Formula & Space group & System & experimental value & Functional & Remark & Result \\
\hline
AuLi$_3$Se$_2$ & Cmme & - & - & DFT (PBE) & doubtful: it includes the strain energy of another functional's geometry & formation enthalpy -0.79 eV per atom \\
AgIn & P-6m2 & +0.75% uniaxial strain along [11-20] & - & PET-MAD-S 1.6 (machine-learned potential) & - & mean atomic volume 20.7 Å³/atom \\
Zn6SSe5 & Cm & - & - & vdW-DF-cx+U & - & harmonic average of the effective mass of holes over crystal directions 0.317 m0 \\
Ga$_2$AlAs$_3$ & P3m1 & +3% biaxial strain parallel to (0001) & - & GFN1-xTB (tight binding) & - & mean atomic volume 24.2 Å³/atom \\
SnSi$_3$Ge$_4$ & Amm2 & -1% biaxial strain parallel to (010) & - & DFT-LDA & - & strain energy E$_s$ 2.371 meV per atom; average in-plane stress (σ$_{xx}$ + σ$_{yy}$)/2 (tensile > 0) -1.648 GPa \\
hcp Al & - & +0.5% biaxial strain parallel to (0001) & - & PET-OMat-S (machine-learned potential) & - & strain energy E$_s$ 0.361 meV per atom; average in-plane stress (σ$_{xx}$ + σ$_{yy}$)/2 (tensile > 0) 0.712 GPa \\
CsCl-type LiAu & Pm$\bar{3}$m & - & - & AM05 & - & theoretical energy band gap 0.00 eV \\
VTiO$_4$ & Cmmm & - & - & DFT (PBEsol) & - & calculated density 4.488 g/cc; avg. NN distance r$_{NN}$ 1.920 angstrom; lattice constant a 6.441 angstrom; unit-cell edge length b 6.502 angstrom; unit-cell edge length c 2.877 angstrom; V-site bond length averaged over the 6 nearest neighbours 1.918 angstrom \\
Mg$_5$Zn$_3$S$_8$ & R3m & - & - & DFT (PBE) & - & lattice constant a 3.644 angstrom; unit-cell edge length c 73.33 angstrom; calculated density 3.392 g/cc; avg. NN distance r$_{NN}$ 2.587 angstrom; shortest Mg–neighbor distance in the first coordination shell 2.593 angstrom; longest Mg bond length in the first coordination shell 2.667 angstrom \\
AlAs & - & -4.5% biaxial strain parallel to (110) & unstrained AlAs (F-43m): volume = 22.67 Å³/atom (diffraction) & DFT (PBE) & - & mean atomic volume 22.2 Å³/atom \\
Ag$_{11}$CuSn$_4$ & Fmm2 & (010) plane strained biaxially by +3%, remaining dimensions unchanged & - & DFT (r2SCAN) & - & theoretical energy band gap 0.00 eV \\
ScAlO3 & R3m & -2% uniaxial strain along [11-20] & - & DFT (PBEsol) & doubtful & m$_e$* 1.51 m0 \\
anatase-type ZrO2 & I41/amd & -1.5% uniaxial strain along [001] & unstrained ZrO2 (phase not stated): band gap = 5.8 eV (indirect) & DFT (PBE) & - & theoretical energy band gap 3.91 eV \\
rutile GeO2 & P42/mnm & - & C33 = 599.4 GPa (single crystal, ultrasonics), C44 = 161.5 GPa (single crystal, ultrasonics), Poisson's ratio = 0.256 (rutile, 293 K, Hill average of single-crystal elastic constants, ultrasonic pulse), longitudinal speed of sound = 8.56 km/s (rutile, 293 K, Hill average of single-crystal elastic constants, ultrasonic pulse), transverse speed of sound = 4.9 km/s (rutile, 298 K), Debye temperature = 870 K (tetragonal) & rev-vdW-DF2 & - & elastic stiffness coefficient c$_{33}$ 477.9 GPa; elastic stiffness coefficient c$_{44}$ 130.4 GPa; ν$_{VRH}$ 0.237; v$_L$ (polycrystal) 7.937 km s⁻¹; transverse acoustic velocity v$_T$ in polycrystalline form 4.662 km s⁻¹; elastic Debye temperature θ$_D$ 719.2 K \\
Bi$_2$O$_2$Se & I4/mmm & -1.6% biaxial strain parallel to (001) & - & MACE-MPA-0 (machine-learned potential) & - & lowest optical phonon frequency at Γ (imaginary shown as negative) 53.85 1/cm \\
CaCO3 & Pnma & -0.8% biaxial strain in the (001) plane & - & DFT-LDA & - & m$_e$* 1.27 m0 \\